Within DFT-HSE06, the (010) surface of Hg4BeTe5 (space group Cm) (8.9 Å slab) is found to have an E_vac − E_CBM of 3.90 eV. Within DFT-r2SCAN, the (11-20) surface of Ga3BN3P (space group P3m1) (6.4 Å slab) is found to have an E_vac − E_CBM of 3.87 eV. Within DFT-HSE06, the (100) surface of BiAgSTe (space group P4/nmm) (4.7 Å slab) is found to have an E_vac − E_CBM of 4.22 eV. The (10-10) surface of RhAuO2 (space group P6_3/mmc) (5.3 Å slab) was studied in DFT-r2SCAN, where its E_vac − E_CBM equals 4.91 eV. The (001) surface of CsInBr2 (space group C2/c) (6.7 Å film) was studied in DFT-r2SCAN, where its E_vac − E_CBM equals 1.81 eV. The (100) surface of AgScTe2 (space group P-42_1m) (13.4 Å slab) was studied in BEEF-vdW, where its E_vac − E_CBM equals 4.89 eV. The (11-20) surface of HgCaBr2 (space group R-3m) (4.1 Å slab) was studied in DFT-HSE06, where its E_vac − E_CBM equals 2.22 eV. The (110) surface of RhKCs2F6 (space group Fm-3m) (6.4 Å slab) was studied in DFT-PBEsol, where its E_vac − E_CBM equals 2.25 eV. Within DFT-PBEsol, the (11-20) surface of zinc metasilicate (space group R3m) (9.4 Å slab) is found to have an E_vac − E_CBM of 4.08 eV. The (100) surface of TaLa2N3O (space group Immm) (5.9 Å slab) was studied in DFT-PBEsol, where its E_vac − E_CBM equals 2.26 eV. Within PBE0@PBE, an ultrathin sheet of Ga2TeSe (space group P3m1) (2-layer stack) (remark: doubtful) is found to have an E_vac − E_CBM of 3.22 eV. Within DFT-HSE06, the (10-10) surface of Rb2FrBr3 (space group P-3m1) (4.3 Å slab) is found to have an E_vac − E_CBM of 1.68 eV. Within vdW-DF2, a sheet of In3GaSe3S (space group Pmc21) (1 layer) is found to have an E_vac − E_CBM of 4.67 eV. The (010) surface of Bi4SeTe5 (space group C2/m) (4.3 Å slab) was studied in DFT-r2SCAN, where its E_vac − E_CBM equals 4.60 eV. Measurements on ZrSe2 (P-3m1) find an electron affinity of 5.02 eV ((001) face, photoemission threshold minus known band gap). Within rev-vdW-DF2, the (100) surface of zirconium(IV) selenide (space group Pca2_1) (13.3 Å slab) is found to have an E_vac − E_CBM of 3.55 eV. The (001) surface of cadmium diarsenide (space group P4_12_12) (15.5 Å slab) was studied in DFT-PBEsol, where its E_vac − E_CBM equals 3.54 eV.